Simulation summary

- Ti₂CuRuNi₂Al₂ in #99, superlattice with 1/1 periodicity: PET-OMat-S (machine-learned potential) elastic constant C44 71.87 GPa, Poisson's ratio (Hill average) 0.326, longitudinal speed of sound in a polycrystal 5.979 km/s, transverse speed of sound in a polycrystal 3.037 km/s, elastic Debye temperature 425.6 K
- BiSbSe₃, nanosheet, bilayer, parallel stacking, Se above subsurface Se: DFT-HSE06 calculated band gap 0.83 eV
- Mn₃Fe₃Ge₂ in #187: DFT-PBE net magnetic moment 1.28 μB per atom
- ordered GeSe₀.₅S₀.₅ in #26: DFT (LDA) calculated band gap 0.84 eV [measured: GeSe0.5S0.5 (alloy, Pnma): band gap = 1.28 eV (optical absorption)]
- BiSbSeTe2, sheet, two layers, turned 180°, Te over Te: DFT (LDA) calculated band gap 0.40 eV
- BaSrAl8 in P4/nmm, 2 + 2 superlattice: PET-OMAD-S (machine-learned potential) shear modulus (Hill average) 13.96 GPa, Young's modulus (Hill average) 38.37 GPa
- CuI, nanosheet, 2L, θ = 180°, I atop I: r²SCAN+D3(BJ) ionization potential 4.94 eV
- ZrSSe, nanosheet: r²SCAN+rVV10 (remark: doubtful) electron affinity 5.20 eV